* wurtzite AlP in P63mc, (10-10) surface, 16.7 Å film: DFT-PBEsol computed bandgap 1.72 eV; vs expt.: bulk AlP (zincblende, F-43m): band gap = 2.45 eV (298 K, indirect)
* HfSiO4 in P21/c: DFT-PBE formation energy per atom -2.86 eV per atom; vs expt.: HfSiO4 (I41/amd): formation enthalpy = -2050 kJ/mol (powder, 298 K, drop solution calorimetry)
* L12 Ni3Pd in Pm-3m, no. 221: DFT-PBEsol volumetric mass density 10.16 g/cc, mean nearest-neighbour (NN) spacing 2.536 Å, unit cell dimension a 3.587 Å, average bond length from Ni to its 12 closest atoms 2.536 Å, average bond length from Pd to its 12 closest atoms 2.536 Å
* BaZnO2 in P3121: DFT-PBEsol cell volume per atom 16.6 A^3/atom; vs expt.: volume = 17.00 Å³/atom (diffraction)